Computed values

compound & symmetry & case & functional & result & expt. \\
\hline
Ni$_{3}$B & Pnma & (0 1 0)-oriented surface, non-spin-polarized & r2SCAN meta-GGA & work function Φ 4.29 eV & - \\
Al$_{3}$Fe$_{3}$Nb$_{2}$ & R-3m & - & r2SCAN meta-GGA & total magnetic moment per atom 0.00 Bohr magnetons per atom & - \\
SnAg$_{2}$Se$_{2}$S & Cmc2$_{1}$ & - & r2SCAN+rVV10 & equilibrium morphology flatness 1.43; surface area fraction of the dominant form on the equilibrium crystal shape 40 %; area-averaged γ of the equilibrium crystal shape (ECS) 0.35 J m⁻² & - \\
face-centered cubic Zr & - & - & r2SCAN meta-GGA & density ρ 6.49 g/cm³; ΔE vs. competing phases 70 meV/atom; E$_{coh}$ per atom 5.62 eV per atom; DOS at E$_{F}$ 1.43 per eV per atom & Zr (P63/mmc): density = 6.57 g/cm³ (300 K), cohesive energy = 6.25 eV per atom (tabulated as surface binding energy, taken equal to cohesive energy) \\
IrAlCl$_{6}$ & C2/c & - & HSE06 hybrid DFT & computed E$_{g}$^dir 3.72 eV; computed energy gap including spin-orbit interaction 3.60 eV & - \\
K$_{2}$S & Pnma & substitutional P on the S site & derived from HSE06, and from the study of a defect (r2SCAN+rVV10, against HSE06's band edges) & impurity acceptor level depth, measured from the closest band edge 1.31 eV & - \\
TiMg$_{4}$Ge$_{3}$O$_{12}$ & R-3 & - & r2SCAN meta-GGA & density ρ 4.69 g/cm³; ΔE vs. competing phases 20 meV/atom; E$_{coh}$ per atom 5.42 eV per atom & - \\
Co$_{3}$Ba$_{4}$IO$_{12}$ & Im-3 & - & r2SCAN+U & bulk modulus K 98 GPa & - \\
FeTaGe & F-43m & (3 1 1)-oriented surface & r2SCAN meta-GGA & E$_{surf}$ 2.29 J m⁻² & - \\
TaY$_{3}$N$_{4}$ & C2/c & - & r2SCAN meta-GGA & cell volume per atom 13.2 Å^3/atom & - \\
ZnMg$_{2}$N$_{2}$ & I4/mmm & - & r2SCAN meta-GGA & computed band gap 0.71 eV & - \\
2H-CuScO2 & P63/mmc & - & r2SCAN meta-GGA & cell volume per atom 12.7 Å^3/atom & volume = 12.78 Å³/atom (200 K, diffraction) \\